DFT-PBE gives HfTiSi2C4(11-20) (P3m1, no. 156) (8.1-Å-thick slab) a calculated energy gap of 0.96 eV.
RPBE predicts that WMoGeSi3 (Amm2) has a calculated energy gap of 0.00 eV.
HSE06@PBE predicts that a (110) slab of calcium magnesium germanide (CaMgGe) (F-43m, no. 216) (14.4-Å-thick slab) has a calculated energy gap of 1.12 eV.
DFT-PBE predicts that ordered W0.5Mo0.5(100) (Cmmm, no. 65) (9.4-Å-thick slab) has a calculated energy gap of 0.00 eV.
DFT-PBEsol gives a (0001) film of Cu2Al3 (about 10 Å thick) a calculated energy gap of 0.00 eV.
rev-vdW-DF2 predicts that In2SbCl (P-6m2, no. 187) (remark: doubtful: the gap is so narrow that the bands may be crossed or inverted) has a calculated energy gap of 0.06 eV.
DFT-PBEsol gives Ge2Sb2S5 (Cm, no. 8) (remark: doubtful: the gap is so narrow that the bands may be crossed or inverted) a calculated energy gap of 0.09 eV.
DFT (r2SCAN) predicts that intermetallic WMo2(001) (Cmcm, no. 63) (8.9-Å-thick slab) has a calculated energy gap of 0.00 eV.
DFT-PBEsol predicts that PtSeTe (P-3m1) has a calculated energy gap of 0.00 eV.
Measurements on bulk Sc2O3 (Ia-3) find a band gap of 6.3 eV. hybrid DFT (HSE06) gives the (10-11) surface of Sc2O3 (R-3c) (8.8 Å film) a calculated energy gap of 5.03 eV.
As measured, bulk Al2O3 (hR10, R-3c) has a band gap of 8.7 eV (ceramic, >99% purity). HSE06@PBE predicts that a (11-20) slab of aluminum oxide (Al2O3) (R-3, no. 148) (7.3-Å-thick slab) has a calculated energy gap of 5.27 eV.
hybrid DFT (HSE06) predicts that SnPbGe2Se4 (Pm, no. 6) has a calculated energy gap of 1.06 eV.
DFT (r2SCAN) gives the (100) surface of In3Ga2AlP6 (C2) (18.0 Å film) a calculated energy gap of 1.55 eV.
When Hf0.5Ti0.5O2 (orthorhombic, Pbcn) is measured, the optical gap is 3.42 eV (nanostructure, nanocrystalline sputtered film, allowed indirect transition, optical transmission). hybrid DFT (HSE06) predicts that ordered Hf0.5Ti0.5O2(001) (P2/c, no. 13) (5.1-Å-thick slab) has a calculated energy gap of 4.46 eV.
hybrid DFT (HSE06) gives a sheet of Zr4S4TeSe3 a calculated energy gap of 0.91 eV.
hybrid DFT (HSE06) predicts that ZrSiC2(11-20) (R3m, no. 160) (9.9-Å-thick slab) has a calculated energy gap of 1.46 eV.
In experiments on bulk La (Fm-3m), the band gap is 0 eV (a metal, no gap). DFT-PBEsol predicts that fcc La(001) (15.3-Å-thick slab) has a calculated energy gap of 0.00 eV.
DFT (r2SCAN) predicts that zirconium scandium gallium telluride (Zr4Sc2GaTe2) (Amm2, no. 38) has a calculated energy gap of 0.00 eV.
HSE06@PBE gives BaTlSiH (P3m1, no. 156) (remark: doubtful: the step to a band edge, which was taken from another method's bands, may not hold here) a calculated energy gap of 0.48 eV.
DFT-PBEsol gives the (010) surface of Tl3AsSe2S (Cm) (14.4 Å film) a calculated energy gap of 0.83 eV.
In experiments on bulk Cd0.5Zn0.5Se (alloy, F-43m), the band gap is 2.1 eV (experimental value quoted from Adachi's 2009 compilation). HSE06@PBE gives ordered Cd0.5Zn0.5Se(11-20) (R3m, no. 160) (4.2-Å-thick slab) a calculated energy gap of 2.95 eV.
When HfSiO4 (amorphous) is measured, the band gap is 6.0 eV. LAK gives HfSiO4 (I41/amd) a calculated energy gap of 6.26 eV.
PBE+D3 gives LiCuInGaO4 (P3m1, no. 156) (remark: doubtful: the gap is so narrow that the bands may be crossed or inverted) a calculated energy gap of 0.07 eV.
hybrid DFT (HSE06) gives beta-MoSi2 (P6_222, no. 180) a calculated energy gap of 0.54 eV.
HSE06@PBE gives SrPbBr2I2 (C2/m, no. 12) a calculated energy gap of 3.44 eV.
Experimentally, bulk ZnSnSb2 (chalcopyrite, I-42d) has a band gap of 0.4 eV (298 K). PBE+D3(BJ) predicts that a (001) slab of zinc tin antimonide (ZnSnSb2) (P-4m2, no. 115) (4.7-Å-thick slab) has a calculated energy gap of 0.00 eV.
As measured, bulk Sb2S3 (Pnma) has a band gap of 1.62 eV. PBE+D3 predicts that a sheet of Sb2S3 (Pnma) (2 layers) has a calculated energy gap of 1.22 eV.
In experiments on Mg0.5Zn0.5O (alloy), the band gap is 4.5 eV (film). r2SCAN0 predicts that ordered Mg0.5Zn0.5O (Cmmm, no. 65) has a calculated energy gap of 4.78 eV.
r2SCANh predicts that KAgSb2S4(100) (C2, no. 5) (17.1-Å-thick slab) has a calculated energy gap of 2.03 eV.
As measured, bulk ZnF2 (P42/mnm) has a band gap of 7.0 eV. HSE06@PBE predicts that rutile ZnF2(001) (6.3-Å-thick slab) has a calculated energy gap of 6.21 eV.
LDA (VWN) predicts that a sheet of SiS2 (P4_2/nmc, no. 137) (2L) has a calculated energy gap of 1.45 eV.
HSE06@PBE predicts that Sn2SiGeO8 (Pmmm, no. 47) has a calculated energy gap of 2.98 eV.